DFT results

According to MGGAC, trigonal Ti3Si5C8 (#156) (in the unit cell of Zr3Si5C8) has a theoretical band gap of 1.32 eV. According to r²SCAN, orthorhombic SnIn3Co2Cu2 (#25) (remark: doubtful: the result may have an error that comes from the set-up or the analysis) has a mean distance from the Co site to its first shell of neighbours of 2.752 Å. At the LDA level, hexagonal cadmium telluride (applied [11-20]–[1-100] shear of +1.2%) shows a theoretical smallest direct gap of 0.411 eV. In experiments on CdTe (P63mc), the band gap is 1.47 eV (film, UV-Vis absorption). At the HSE06 level, trigonal PtCdF6 (#163) shows a theoretical band gap of 4.42 eV. According to PBEsol, CsBiF4 (C2) (remark: doubtful) has a hole mass (harmonic mean over directions) of 2.367 m_e. According to PBEsol, orthorhombic FeMn3Nb4 (#47) ((010) plane strained biaxially by -1.6%) has a net moment of 0.08 μB per atom. At the PBEsol+D3(BJ) level, matlockite-type bismuth oxide bromide ((001) plane strained biaxially by -3%) shows a mean electron mass of 0.36 electron masses. According to GW (G0W0 from r2SCAN), monoclinic GaBi3S3Te3 (#6) (biaxially strained by +2.4% in the (001) plane, cell otherwise fixed) has a theoretical band gap of 1.15 eV. At the DD-PBE0 level, C16H8N2 (P-1) (at 4 GPa) shows a theoretical band gap of 2.43 eV. At the MACE-MPA-0 (machine-learned potential) level, Fe3Ru5 (P2/m) shows an energy of formation of 0.16 eV per atom. At the LDA level, rhombohedral InCaAsSe (#160) (remark: doubtful: the gap is so narrow that the bands may be inverted) shows a hole mass (harmonic mean over directions) of 0.175 m_e. At the PBEsol level, trigonal CrMo2W2N5 (#156) (P3m1-type order, 14% pairs of dissimilar atoms) shows a volume of 9.6 Å³ per atom.